compound	space group	observed	method	remark	energy of formation [eV/atom]
orthorhombic calcium dichloride	Pnnm, No. 58	formation enthalpy -795.4 kJ/mol (quoted from a thermochemical compilation)	HSE06	-	-2.6
Ga₃Co	P4₂/mnm, No. 136	formation enthalpy -0.305 eV per atom (give or take 0.023, by high-temperature direct synthesis calorimetry)	PBE+D3	-	-0.3
ScAu2	I4/mmm	formation enthalpy -0.8644 eV/atom (high-temperature direct synthesis calorimetry)	vdW-DF2	-	-0.8
green phase Y-211	-	formation enthalpy -2656 kJ/mol (orthorhombic Pnma, 298 K, dissolution calorimetry)	r2SCAN	-	-3.0
lillianite (Bi₂Pb₃S₆)	-	-	B3LYP	it relaxed far from the starting structure	-0.5
Tl₂TeBr₆	P4/mnc, No. 128	-	LAK	-	-0.7
Gd₂Ba₃P₄S₁₆	Pbcn, No. 60	-	PBE	-	-1.2
cubic Laves phase Fe₂Gd	-	formation enthalpy -35 kJ/mol, or -0.12 eV per atom (at 298 K, by solution calorimetry)	BEEF-vdW	-	-0.1
cotunnite-type lead dibromide	Pnma, No. 62	formation enthalpy -278.7 kJ/mol (standard enthalpy quoted from a thermochemical table)	rVV10	-	-0.9
CaAl₂Si₂O₇(OH)₂·H₂O	Cmcm, No. 63	formation enthalpy -4859 kJ/mol for CaAl2Si2O7(OH)2(H2O) (lawsonite, 298 K)	PBE0	-	-2.5
HgBa₂S₅	Pnma, No. 62	-	r2SCANh	-	-1.4
LaAl	Cmcm	-	PET-OMATPES (a learned potential that was trained on r2SCAN), at its own relaxed structure and not DFT's	-	-0.5